First-principles data

compound  symmetry  system  functional  result  experiment
Th₃Si₂  P4/mbm  -  r²SCAN  total magnetic moment per atom 0.00 μ_B/atom  -
Sr₂NO₆H₃  P6̄2m  -  r²SCAN+rVV10  total magnetic moment per atom 0.00 μ_B/atom  -
TiNb12Al3  Pmmm  -  r²SCAN  total magnetic moment per atom 0.00 μ_B/atom  -
Li2MgHfO4  I-4m2  -  the RPA on the volume (on r²SCAN's orbitals)  equilibrium volume V_0 within the random phase approximation (RPA) 9.76 Å3/atom  -
Al₂Ag₉Ca(211) surface  I4₁/amd  -  r²SCAN  surface energy γ 0.97 J/m²  -
Ti₂O₃  Fddd  spin-paired calculation  r²SCAN  enthalpy of formation -3.13 eV/atom  Ti2O3 (β, R-3c): formation enthalpy = -1520.9 kJ/mol (298 K)
Be₃ZnTe₄(110) surface  I4̄2m  -  r²SCAN  surface energy γ 0.40 J/m²  -
chalcopyrite CuGaTe2  I-42d  no spin  r²SCAN+rVV10  shear modulus G 28.3 GPa; E 72.9 GPa  CuGaTe2 (chalcopyrite, I-42d): Young's modulus = 60.4 GPa (ultrasound)
FeInSn  Fddd  -  r²SCAN  cell volume per atom 19.5 Å3/atom  -
MnOs  P-6m2  j: 0.9, double counting: fixed, bands: r2scan, kelvin: 600  r²SCAN+DMFT at 600 K with J = 0.9 eV and a fixed double counting, paramagnetic  DMFT spectral gap in the paramagnetic state 0.0 eV; maximum single-axis long-lived local moment of the paramagnetic phase from DMFT 1.44 μB; largest single-axis instantaneous local moment from dynamical mean-field theory 2.62 μB  -
InAlB₂O₆  R3̄  -  r²SCAN  shear modulus G 107 GPa; E 272 GPa  -
CdK₄P₂  R3̄m  -  r²SCAN  cell volume per atom 36.1 Å3/atom  -
FeB-type MnB  Pnma  -  r²SCAN+rVV10  density 6.60 g/cm3; decomposition energy ΔE_d (compound minus competing phases) -82 meV per atom; E_coh per atom 5.38 eV/atom; electronic DOS g(E_F) 0.19 per eV per atom  density = 6.2 g/cm³ (288 K)
Hf₄O  Cmce  -  the RPA on formation and cohesion (on r²SCAN's orbitals)  E_coh (RPA) 6.70 eV/atom; formation energy in the random phase approximation -1.14 eV/atom  -
CdLiKO₂  C2/m  -  AFQMC on the volume (with the RPA's size correction)  bulk modulus from auxiliary-field quantum Monte Carlo 48.2 GPa; V_AFQMC 14.54 Å3/atom; relative AFQMC correction to the equilibrium volume -0.5 %  -
Cd₅TeSe₄  P3m1  -  r²SCAN  density 5.55 g/cm3; decomposition energy ΔE_d (compound minus competing phases) 12 meV per atom; E_coh per atom 2.49 eV/atom  -
zircon-type VLuO₄(100) surface  -  -  r²SCAN  surface energy γ 0.68 J/m²  -
MgCaS₂  R3̄m  -  r²SCAN  total magnetic moment per atom 0.00 μ_B/atom  -
layered perovskite VSr₂O₄  -  -  PBEsol+DMFT at 600 K, paramagnetic  DMFT mass enhancement 2.16; Sommerfeld constant per formula unit calculated within DMFT 33.3 mJ/(mol K²); largest single-axis instantaneous local moment from dynamical mean-field theory 1.58 μB; maximum single-axis long-lived local moment of the paramagnetic phase from DMFT 0.69 μB; E_g (DMFT, paramagnetic) 0.0 eV  VSr2O4 (I4/mmm): band gap = 0.2 eV (film, optical conductivity)
BiAlB₂O₆  R3̄  -  r²SCAN  cell volume per atom 10.2 Å3/atom  -
Ga₉Mg₂Na₃  Immm  -  r²SCAN  cell volume per atom 19.8 Å3/atom  -
Al₅CoMn  P4/mmm  -  GGA-PBEsol  density 4.11 g/cm3; decomposition energy ΔE_d (compound minus competing phases) 125 meV per atom; electronic DOS g(E_F) 0.44 per eV per atom  -
cristobalite-like GeSe₂  I4̄2d  -  r²SCAN+rVV10  enthalpy of formation -0.30 eV/atom  GeSe2 (P21/c): formation enthalpy = -102 kJ/mol (by combustion calorimetry in fluorine)
C15 Ir₂Y  -  -  r²SCAN  bulk elastic modulus 214 GPa  -